DFT results

With rev-vdW-DF2, we obtain for 1T-HfSe₂ (space group No. 164) ((0001) biaxial strain, ε = +3%) a volume of 26 Å³/atom.
With WC, we obtain for a sheet of MnCrO4 a density of states within about 0.2 eV of the Fermi level of 0.414 states/eV per atom and a spin polarisation near the Fermi level of 100 %.
As measured, TiCdO3 (R-3) has a band gap of 4.0 eV (film, 151.04 nm, UV-Vis transmission). Calculations on ilmenite-type TiCdO₃ with HSEsol yield a calculated band gap of 4.6 eV.
Calculations on Hf3TaFe8 (space group P3m1) with WC yield a magnetic moment of 0.9 μB/atom.
Calculations on cubic WNiSr₂O₆ ((111) biaxial strain, ε = -1.6%) with DFT (PBEsol) (remark: doubtful) yield an electron effective mass of 0.65 m_e.
With r2SCAN meta-GGA, we obtain for NbTaAsP (space group No. 8) (+2.4% uniaxial deformation along [010]) an energy relative to the unstrained cell of 6.004 meV/atom and a uniaxial stress, positive in tension of 5.063 GPa.
Calculations on ScInN2 (space group R-3m) with PET-OMAD-S+D3(BJ) (machine-learned potential) yield a shear modulus (Hill average) of 121.4 GPa, a Young's modulus (Hill average) of 302.3 GPa, an elastic constant C11 of 381.4 GPa, an elastic constant C12 of 119.0 GPa, an elastic constant C13 of 105.6 GPa and an elastic constant C33 of 359.2 GPa.
Calculations on Nb₃W₃PtAl intermetallic (space group No. 146) with SevenNet-l3i5 (machine-learned potential) (remark: without LO-TO splitting) yield a highest zone-center phonon of 306 cm-1.
With DFT (PBEsol), we obtain for calcium tin titanium oxide (Ca₂SnTiO₆) (space group No. 123) a density of 4.662 g/cm³, a mean distance to the nearest neighbour of 2.092 Å, a lattice constant a of 3.944 Å, a lattice constant c of 7.849 Å and a mean distance from the Ca site to its 12 nearest neighbours of 2.785 Å.
With DFT (PBEsol), we obtain for Ta₃CN₂ (space group No. 38) a density of states within about 0.4 eV of the Fermi level of 0.252 states/eV per atom.
With r2SCAN meta-GGA, we obtain for indium gallium aluminum antimonide (InGa₄AlSb₆) (space group No. 8) ((001) biaxial strain, ε = -1.5%) a calculated smallest direct gap of 0.287 eV.
Calculations on hafnium zirconium titanium oxide (HfZr₂TiO₈) (space group No. 38) (P = 16 GPa) with DFT (PBE) yield a lattice constant a of 3.495 Å, a lattice constant b of 6.980 Å, a lattice constant c of 10.12 Å, a density of 7.223 g/cm³, a mean distance to the nearest neighbour of 2.005 Å and a shortest distance from Zr to its first shell of neighbours of 2.018 Å.
Calculations on Ti2MoIrSi4 (space group Pm) (-1.5% biaxial strain in the (001) plane) with DFT (PBE) yield a lattice constant a of 4.768 Å, a lattice constant b of 3.797 Å, a lattice constant c of 6.329 Å, a density of 7.194 g/cm³, a mean distance to the nearest neighbour of 2.451 Å and a shortest distance from Mo to its first shell of neighbours of 2.464 Å.
With DFT (PBEsol), we obtain for Zn₂SSe (space group No. 156) ((0001) biaxial strain, ε = +3%) (remark: without LO-TO splitting) a highest zone-center phonon of 294 cm-1.
Calculations on Pb3Ge5 (space group Cm) with LAK yield a formation energy of 0.3 eV/atom.
Calculations on yttrium aluminum oxide (YAlO₃) (space group No. 167) (under uniaxial strain of -3.6% in the [0001] direction, other dimensions fixed) with PET-OMat-S (machine-learned potential) (remark: without LO-TO splitting) yield a highest zone-center phonon of 778 cm-1.
Calculations on Sc2InAl2N5 (space group C2/c) with HSE06 hybrid DFT (remark: doubtful: it includes the strain energy of another functional's geometry) yield an energy relative to the Imm2 order with 37% unlike pairs of 4.236 meV/atom.
In experiments on InP (F-43m), the longitudinal speed of sound is 4.99 km/s, the transverse speed of sound is 3.1 km/s and the Debye temperature is 425 K (quoted as acoustic-phonon Debye temperature, approximate). Calculations on rock salt InP with MACE-MPA-0 (machine-learned potential) yield a longitudinal speed of sound in a polycrystal of 4.763 km/s, a transverse speed of sound in a polycrystal of 2.526 km/s and an elastic Debye temperature of 304.2 K.
With DFT (PBE), we obtain for In₃PAs₂ (space group No. 156) ((0001) biaxial strain, ε = +3%) an energy relative to the unstrained cell of 15.63 meV/atom and a mean in-plane stress, positive in tension of 3.009 GPa.
With AM05, we obtain for yttrium phosphide (YP) (space group No. 225) a Poisson's ratio (Hill average) of 0.219, a longitudinal speed of sound in a polycrystal of 6.196 km/s, a transverse speed of sound in a polycrystal of 3.716 km/s and an elastic Debye temperature of 436.6 K.
Calculations on niobium tungsten iridium oxide (NbW₂IrO₈) (space group No. 65) with DFT (PBE) yield a longest distance from Nb to its first shell of neighbours of 2.049 Å.
With BLYP, we obtain for Sr2ZrSnO6 (space group P4mm) (remark: doubtful) an energy relative to the Amm2 structure of -0.26 meV/atom.
With PET-OMat-S (machine-learned potential), we obtain for titanium iridium nickel silicide (Ti₂IrNiSi₄) (space group No. 6) (remark: without LO-TO splitting) a highest zone-center phonon of 460 cm-1.
With DFT (PBE), we obtain for GeSiO₄ (space group No. 65) (+3% uniaxial deformation along [010]) a volume of 9 Å³/atom.
Experimentally, GeO2 (P42/mnm) has a C33 of 599.4 GPa (single crystal, ultrasonics), a C44 of 161.5 GPa (single crystal, ultrasonics), a Poisson's ratio of 0.26 (tetragonal, isotropic average), a longitudinal speed of sound of 8.56 km/s (rutile, 298 K), a transverse speed of sound of 4.9 km/s (rutile, 298 K) and a Debye temperature of 773.3 K (rutile, 293 K, from elastic constants, Hill average of single-crystal elastic constants, ultrasonic pulse). With r2SCAN meta-GGA, we obtain for rutile GeO₂ an elastic constant C33 of 585.9 GPa, an elastic constant C44 of 158.3 GPa, a Poisson's ratio (Hill average) of 0.253, a longitudinal speed of sound in a polycrystal of 8.501 km/s, a transverse speed of sound in a polycrystal of 4.886 km/s and an elastic Debye temperature of 768.2 K.
With HSE06 hybrid DFT, we obtain for strontium zirconium titanium oxide (Sr₂ZrTiO₆) (space group No. 38) (Amm2 symmetry before relaxation) a calculated smallest direct gap of 4.863 eV.
Calculations on C14 Al₂Hf (space group No. 194) ((0001) biaxial strain, ε = -1.6%) with DFT (PBEsol) yield a calculated band gap of 0.0 eV.
Calculations on Ge₄Se₃Te (space group No. 99) with rev-vdW-DF2 yield a hole mass (harmonic mean over directions) of 0.101 m_e.
With non-SCC DFTB (tight binding), we obtain for SiC₂ (space group No. 164) ((0001) biaxial strain, ε = +1%) an energy relative to the unstrained cell of 3.314 meV/atom and a mean in-plane stress, positive in tension of 5.563 GPa.
With LAK, we obtain for sodium nickel oxide (Na₂NiO₂) (space group No. 139) (remark: not the ground state) a largest spin moment on one atom of 1.376 μB.
With DFT (PBEsol), we obtain for yttrium scandium tantalum oxide (YScTa₂O₈) (space group No. 3) (+1.6% uniaxial deformation along [010]) a lattice constant a of 4.927 Å, a lattice constant b of 5.741 Å, a lattice constant c of 5.172 Å, a density of 7.088 g/cm³, a mean distance to the nearest neighbour of 1.966 Å and a shortest distance from Y to its first shell of neighbours of 2.185 Å.
With DFT-LDA, we obtain for GaB₃N₂Sb₂ (space group No. 25) a calculated band gap of 0.0 eV.